First-principles data

When unstrained Ge (Fd-3m) is measured, the volume is 22.63 Å³/atom (diffraction).
Q: What does RPBE give for 4H-germanium (-1.2% biaxial strain in the (0001) plane)?
A: The average volume per atom is 24.0 Å³ per atom.

Task: estimate the DFT-PBEsol result for hexagonal In₂GaAlS₆ (indium gallium aluminum sulfide) (P6̄m2, no. 187) (at 2 GPa).
Answer: average volume per atom 20.3 Å³ per atom

Q: What does DFT-PBE give for In2GaAlN4 (P3m1) (P3m1 order with 10% unlike pairs)?
A: The average volume per atom is 13.6 Å³ per atom.

Q: What does GFN1-xTB (tight binding) give for rhombohedral In₇PAs₆ (R3m, no. 160)?
A: The average volume per atom is 27.9 Å³ per atom.

Task: estimate the PBE+D3(BJ) result for WMoTe4 (Pmn21) (-1% biaxial strain in the (001) plane).
Answer: average volume per atom 24.3 Å³ per atom

Task: estimate the DFT-PBEsol result for monoclinic Cd₂ZnS₃ (cadmium zinc sulfide) (C2, no. 5) (-1% biaxial strain in the (001) plane).
Answer: average volume per atom 22.5 Å³ per atom

Q: What does DFT-PBE give for SrCaHf2O6 (P4/mmm)?
A: The average volume per atom is 14.1 Å³ per atom.

Q: What does revPBE give for rhombohedral V₂CSi (R3̄m, no. 166)?
A: The average volume per atom is 11.8 Å³ per atom.

Task: estimate the DFT-PBEsol result for tetragonal Ru₂PtNi intermetallic (P4/mmm, no. 123) (-2.4% uniaxial strain along [100]).
Answer: average volume per atom 13.0 Å³ per atom

Task: estimate the PET-MAD-S 1.6 (machine-learned potential) result for tetragonal Mo₂CuNiAl₈ intermetallic (P4/mmm, no. 123).
Answer: average volume per atom 17.2 Å³ per atom

Q: What does GFN1-xTB (tight binding) give for cubic Ti₄C₃N (Pm3̄m, no. 221) (-0.8% biaxial strain in the (001) plane)?
A: The average volume per atom is 9.6 Å³ per atom.

Q: What does WC give for Cs2YAgF6 (Fm-3m) (+1.5% biaxial strain in the (110) plane)?
A: The average volume per atom is 19.5 Å³ per atom.

Q: What does SevenNet-0 (machine-learned potential) give for NiCuSn2 (Pnnm)?
A: The average volume per atom is 18.4 Å³ per atom.

Task: estimate the PET-OMAD-S (machine-learned potential) result for monoclinic Si₈C₇Ge (Pm, no. 6) (-1% biaxial strain in the (001) plane).
Answer: average volume per atom 11.2 Å³ per atom

Q: What does DFT-PBEsol give for trigonal HgZnOS (P3m1, no. 156)?
A: The average volume per atom is 17.8 Å³ per atom.

Q: What does GFN1-xTB (tight binding) give for monoclinic SiGe (C2/m, no. 12) (-1.5% biaxial strain in the (100) plane)?
A: The average volume per atom is 22.6 Å³ per atom.

Q: What does DFT-PBEsol give for rhombohedral CoPdSi₄ (cobalt palladium silicide) (R3̄m, no. 166)?
A: The average volume per atom is 14.0 Å³ per atom.

In experiments on unstrained TaSe2 (P63/mmc), the volume is 21.58 Å³/atom (diffraction).
Q: What does PBE+D3(BJ) give for 1T-tantalum(IV) selenide (P3̄m1, no. 164) (-1.5% biaxial strain in the (0001) plane)?
A: The average volume per atom is 20.5 Å³ per atom.

Task: estimate the DFT (LDA) result for tetragonal SnSi₂ (tin silicide) (I4̄m2, no. 119) (-1.6% biaxial strain in the (110) plane).
Answer: average volume per atom 23.5 Å³ per atom

Experimentally, unstrained NiSe (P63/mmc) has a volume of 15.51 Å³/atom (diffraction).
Q: What does DFT-PBEsol give for sederholmite (nickel monoselenide) (+1% biaxial strain in the (0001) plane)?
A: The average volume per atom is 14.9 Å³ per atom.

Task: estimate the SevenNet-0 (machine-learned potential) result for monoclinic TaNbO₄ (tantalum niobium oxide) (P2₁/c, no. 14) (+3% uniaxial strain along [100]).
Answer: average volume per atom 12.2 Å³ per atom

Experimentally, SiC (R3m) at ambient pressure has a volume of 10.36 Å³/atom (diffraction).
Task: estimate the rev-vdW-DF2 result for hexagonal carborundum (P6₃/mmc, no. 194) (at 8 GPa).
Answer: average volume per atom 12.5 Å³ per atom

Q: What does DFT-PBE give for trigonal VNbN₂ (vanadium niobium nitride) (P3m1, no. 156)?
A: The average volume per atom is 12.0 Å³ per atom.

Q: What does DFT-PBEsol give for monoclinic In₂Ga₂PSbAs₂ (C2, no. 5) (at 4 GPa)?
A: The average volume per atom is 24.6 Å³ per atom.

Task: estimate the DFT-PBEsol result for orthorhombic Hf₃ZrN₂ (hafnium zirconium nitride) (Amm2, no. 38) (at 15 GPa).
Answer: average volume per atom 14.3 Å³ per atom

In experiments on unstrained ScNaF4 (P31), the volume is 12.50 Å³/atom (293 K, diffraction).
Task: estimate the DFT-PBEsol result for rhombohedral ScNaF₄ (scandium sodium fluoride) (R3̄m, no. 166) (+1.6% uniaxial strain along [0001]).
Answer: average volume per atom 12.2 Å³ per atom

Q: What does PET-MAD-S 1.6+D3(BJ) (machine-learned potential) give for Sn2S3Se (P3m1) (+0.5% biaxial strain in the (0001) plane)?
A: The average volume per atom is 23.8 Å³ per atom.

In the lab, TaN (P-6m2) shows a volume of 10.78 Å³/atom (diffraction).
Task: estimate the DFT (r2SCAN) result for theta-tantalum(III) nitride (P6̄m2, no. 187).
Answer: average volume per atom 10.8 Å³ per atom

Q: What does DFT-PBE give for cubic Ba₂PbHfO₆ (barium lead hafnium oxide) (Fm3̄m, no. 225)?
A: The average volume per atom is 15.6 Å³ per atom.

Experimentally, unstrained V2O5 (Pmmn) has a volume of 12.91 Å³/atom (diffraction).
Task: estimate the DFT-PBEsol result for orthorhombic vanadia (Pmmn, no. 59) (+1% biaxial strain in the (100) plane).
Answer: average volume per atom 12.8 Å³ per atom

Task: estimate the PET-MAD-S 1.6 (machine-learned potential) result for delta-molybdenum monocarbide.
Answer: average volume per atom 10.4 Å³ per atom

Experiment gives In2Si2O7 (C2/m) a volume of 11.89 Å³/atom (300 K, diffraction).
Q: What does PBE+D3 give for monoclinic indium pyrosilicate (C2/m, no. 12)?
A: The average volume per atom is 12.3 Å³ per atom.